Calculated properties

LaMgGa (space group P-62m) by r²SCAN -> mean atomic volume 25.6 Å3/atom [experimental value: volume 25.56 Å³/atom (diffraction)]
Pd13B2 (103) surface (space group P-1) by RPBE -> surface energy γ 1.18 J/m^2
Ge4Se9 (space group Pca2_1) by r2SCAN+D4 -> bulk modulus B0 13 GPa
LaBiOTe2 (space group P4/nmm) by optB86b-vdW -> net magnetic moment μ 0.00 μB/atom
LaWBO6 (100) surface (space group P2_1), atoms: as cut by r2SCAN+rVV10 -> semilocal IP 8.28 eV, electron affinity (semilocal DFT) 3.92 eV
DyNiSi2 (space group Cmcm) by r²SCAN -> D_calc 7.19 g/cm³, energy above the lowest-energy combination of other phases -29 meV/atom, total DOS at the Fermi energy 0.34 per eV per atom
Sm3AgN (space group Pm-3m) by r²SCAN -> D_calc 8.07 g/cm³, total DOS at the Fermi energy 1.19 per eV per atom
stannite CZSiS (space group I-42m) by r2SCAN+rVV10 -> ΔEf -0.68 eV atom⁻¹
CuIn2AsTe2 (space group Cc) by r2SCAN+rVV10 -> modulus of rigidity (G) 23 GPa, Young's modulus 60 GPa
ordered Mg0.2Cd0.8O (space group I-4) by HSE -> theoretical electronic band gap 1.63 eV
Ba16SbP7O24N8 (space group Cm) by r2SCANh -> mean atomic volume 16.4 Å3/atom
HgCdOSe (space group Pca2_1) by r²SCAN -> D_calc 7.89 g/cm³, energy above the lowest-energy combination of other phases 127 meV/atom, atomisation energy per atom 2.36 eV atom⁻¹
Zr6Mn7 (20-3) surface (space group C2/m) by r²SCAN -> work function 3.65 eV
Lu(SeO3)F (space group P2_1/m) by HSE -> mean atomic volume 16.1 Å3/atom
Gd3Al (space group Pm-3m) by r²SCAN -> mean atomic volume 27.8 Å3/atom
La2Si3O9 (space group P6_3/m) by r2SCAN+rVV10 -> modulus of rigidity (G) 32 GPa, Young's modulus 83 GPa
ZnGa2GeN4 (space group Pmn21), (110) surface by r2SCAN+rVV10 -> semilocal IP 6.05 eV, electron affinity (semilocal DFT) 3.60 eV
Sc4N3 (space group C2/m) by r²SCAN -> bulk modulus B0 158 GPa
V2AlS (space group P6_3/mmc), treated as non-magnetic by r²SCAN -> mean atomic volume 14.6 Å3/atom
CsCuSe4 (space group P2_12_12_1) by r2SCAN+rVV10 -> net magnetic moment μ 0.00 μB/atom
AgSn2As3 (space group Cc) by r2SCAN+rVV10 -> E_form of the lowest-energy stoichiometric antisite pair 0.82 eV
YScAl (11-20) surface (space group P6_3/mmc) by r²SCAN -> work function 3.59 eV
CaSb4O8 (space group P-1) by r²SCAN -> modulus of rigidity (G) 29 GPa, Young's modulus 76 GPa
CaPtAl2 (space group Cmcm) by r²SCAN -> bulk modulus B0 68 GPa